DFT results

RbSc(SeO3)2 [P63mc]
functional: HSEsol
calculated minimum direct band gap: 6.01 eV
experiment: optical gap = 4.9 eV (298 K, UV-vis diffuse reflectance)

HgIn₂Te₄ [#121]
functional: MS2
compression modulus: 24 GPa
experiment: bulk modulus = 29.9 GPa (defect stannite, single crystal, 77 K, ultrasonic)

calcite-type vanadium borate
functional: LAK
magnetic moment: 0.40 Bohr magnetons per atom
experiment: saturation moment per atom = 0.362 μB (single crystal, static magnetisation)

claudetite I (arsenic trioxide)
functional: PBE0
calculated energy gap: 6.12 eV
experiment: band gap = 4.0 eV (monoclinic)

rock-salt LaS [Fm-3m]
functional: revPBE
remark: the same as without the splitting, since it is a metal in revPBE
frequency of the highest optical mode at Γ with LO–TO splitting: 244 1/cm

copper aluminate spinel
functional: BEEF-vdW, with its ensemble's spread
formation enthalpy: -2.26 eV atom⁻¹
experiment: formation enthalpy = -1823 kJ/mol (298 K)

Fe₃Al₂Si₄ [#63]
functional: HSEsol
magnetic moment: 0.00 Bohr magnetons per atom

α-Zn3P2 [P42/nmc]
functional: DFT-PBE
vL: 4.90 km/s
transverse sound velocity vt: 2.72 km/s
ΘD: 338 K
experiment: longitudinal speed of sound = 5290 m/s (polycrystal, ultrasonic), transverse speed of sound = 2501 m/s, or 2.501 km/s (polycrystal, ultrasonic), Debye temperature = 284 K (300 K)